Computed values

rock-salt ScN (#225), Zr at the Sc position, 1 of 16 replaced by MACE-MPA-0 (machine-learned potential) -> substitution energy E_sub -0.2 eV
VTaC2, (11-20) film, about 9 Å thick ({110} on the underlying cubic axes), with W for the outermost V by PBEsol -> workfunction 4.6 eV
ZrTiS6, free-standing 2D crystal by r2SCAN (remark: doubtful) -> CBM depth below vacuum 5.2 eV
PtMoTe4 (#187), neutral Te vacancy (next to 3 Mo), 24-atom supercell, elemental reference states by PET-OMat-S (machine-learned potential) (remark: doubtful: it includes the strain energy of another functional's geometry) -> defect formation energy 2.8 eV
Cs2PbGeI4Br2 (#139) by PBEsol -> formation energy from the elements -1.2 eV atom⁻¹
(10-10) wurtzite ZnO surface (#186), slab thickness = 5.7 Å by HSE06@PBE -> ionisation energy 7.4 eV [observed: ionisation energy = 7.82 eV ((10-10) face)]
(1 0 0) Ga5P3As2 surface (#119), slab thickness = 7.9 Å by PBE+D4 -> calculated minimum direct band gap 1.357 eV [observed: GaP0.6As0.4 (alloy, F-43m): smallest direct gap = 2.16 eV (polycrystal, 1e+17 carriers per cm³, 300 K, electroreflectance)]
sinoite (Si2N2O), (1 1 0) face, slab thickness = 4.7 Å by HSE06@PBE -> calculated minimum direct band gap 5.060 eV
ZnSiN2 (#156) by optB88-vdW -> elastic stiffness coefficient c13 73.79 GPa, elastic stiffness coefficient c33 374.7 GPa, elastic stiffness coefficient c44 69.72 GPa
BiAl3O6 (R3), Ge substituting for Bi, 1 in 4 by PBE -> cell spin magnetic moment 1 μB, largest local magnetic moment (spin contribution) 0.221 μB
Ta2NbVSe16 (#97) by SevenNet-l3i5 (machine-learned potential) -> formation energy from the elements -0.5 eV atom⁻¹
Hg2MnReO6 (#225) by r2SCAN (remark: not the ground state; doubtful: the cell and its end members may not have kept one structure) -> excess enthalpy over a mechanical mixture of Pm-3m HgReO3 and Pm-3m HgMnO3 -73.41 meV per atom
CaGe2 (P-3m1) by PET-OMAD-S (machine-learned potential) -> formation energy from the elements -0.5 eV atom⁻¹
Hf3C2N (Immm) by PBE -> mean bond length at the C site for 6-fold coordination 2.302 Å
Al4AsP3 (P63mc) by PBEsol -> volume per atom 21 A^3/atom
CaV2As2 (P-3m1), (11-20) surface, 7.9 Å film by PBEsol (remark: doubtful: it includes the strain energy of another functional's geometry) -> γ_surf 1.3 J/m^2
Sn2Ge3SiN8 (Cm), neutral Sn vacancy (4-fold site), 28-atom cell by PBEsol -> mean radial displacement of the defect's first coordination shell (positive outward) 0.072 Å, displacement d_max of the most displaced host atom 0.144 Å
Cu3AgSO (#160) by r2SCAN -> conduction-band effective mass 0.64 mₑ
InAlAs2 (P-3m1), (10-10) surface, 6.7 Å film by r2SCAN -> γ_surf 0.6 J/m^2
(11-20) LiCuPb surface (#194), slab thickness = 4.7 Å by PET-OMAD-S (machine-learned potential) -> γ_surf 0.6 J/m^2
(0 1 0) GaAl2As2P surface (#8), slab thickness = 4.0 Å by PET-MAD-S 1.6+D3(BJ) (machine-learned potential) -> γ_surf 0.8 J/m^2
(0 1 0) GaAl2P2As surface (#44), slab thickness = 5.9 Å by PBEsol -> CBM depth below vacuum 5.2 eV
chalcopyrite AgAlS2 by PBEsol -> volume per atom 21 A^3/atom [observed: volume = 20.80 Å³/atom (diffraction)]
MoAsF (#160), free-standing 2D crystal, N = 2 layers by PBE+D3(BJ) (remark: doubtful) -> CBM depth below vacuum 5.1 eV